DFT results

formula	symmetry	system	theory	remark	volume per atom [A^3/atom]	measured
orthorhombic TaNbW2Se8	No. 25	under biaxial strain of +1.6% in the (010) plane	GFN1-xTB (tight binding)	-	19	-
ZnSnO2	Pmm2	-	rev-vdW-DF2	-	17	-
tetragonal RhCuAl4	No. 97	-	PBE	-	15	-
ZrCoBi	F-43m	-	r2SCAN	-	20	-
rhombohedral ZrMoN2	No. 166	-	PBEsol	-	11	-
monoclinic CoPt3Si4	No. 6	-	PBEsol	-	14	-
monoclinic TiSnS4	No. 7	under biaxial strain of +1.2% in the (001) plane	LDA	-	19	-
α-Sn	Fd-3m	-	PBE	-	37	volume = 34.19 Å³/atom (diffraction)
monoclinic B3NPAs	No. 8	under an applied pressure of 5 GPa	GFN1-xTB (tight binding)	-	10	-
rhombohedral Ge5SiN8	No. 166	under biaxial strain of +3% in the (0001) plane	PET-OMat-S+D3(BJ) (machine-learned potential)	-	10	-
tetragonal TaV2O6	No. 102	-	PBE+U	-	11	-
NaCl-type silver monofluoride	-	-	PBE	-	16	volume = 14.89 Å³/atom (diffraction)
orthorhombic perovskite barium titanium oxide	-	-	rigid-ion Morse (force field)	doubtful	13	volume = 12.85 Å³/atom (diffraction)
trigonal SnReSe4	No. 156	under an applied pressure of 0.5 GPa	rev-vdW-DF2	-	23	-
orthorhombic CoFe	No. 35	under biaxial strain of +3% in the (010) plane	MEAM (force field)	-	12	unstrained CoFe (Pm-3m): volume = 11.66 Å³/atom (diffraction)
hexagonal zinc silicon nitride	No. 187	-	rev-vdW-DF2	-	12	-